r2SCAN, at 300 K with vibrations run on FeSiB (space group Cmcm) finished: vibrationally corrected r²SCAN volume at 300 K = 10.11 Å³/atom
r2SCAN, at 300 K with vibrations run on LaCoNiAs2 (space group P4/nmm) finished: vibrationally corrected r²SCAN volume at 300 K = 16.98 Å³/atom
r2SCAN, at 300 K with vibrations run on Zr4SnSi3 (space group P21/m) finished: vibrationally corrected r²SCAN volume at 300 K = 19.20 Å³/atom
r2SCAN, at 300 K with vibrations run on Gd2Ni7 (space group R-3m) finished: vibrationally corrected r²SCAN volume at 300 K = 14.11 Å³/atom [experimental value: volume = 14.26 Å³/atom (diffraction)]
r2SCAN, at 300 K with vibrations run on coesite (SiO2) (space group C2/c) finished: vibrationally corrected r²SCAN volume at 300 K = 11.54 Å³/atom [experimental value: volume = 11.38 Å³/atom (diffraction)]
r2SCAN, at 300 K with vibrations run on perovskite SrCrO3 finished: vibrationally corrected r²SCAN volume at 300 K = 11.24 Å³/atom
r2SCAN, at 300 K with vibrations run on SrSmAl3O7 (space group Cmm2) finished: vibrationally corrected r²SCAN volume at 300 K = 13.29 Å³/atom
r2SCAN, at 300 K with vibrations run on gamma-Mg2GeO4 finished: vibrationally corrected r²SCAN volume at 300 K = 10.14 Å³/atom [experimental value: volume = 10.01 Å³/atom (diffraction)]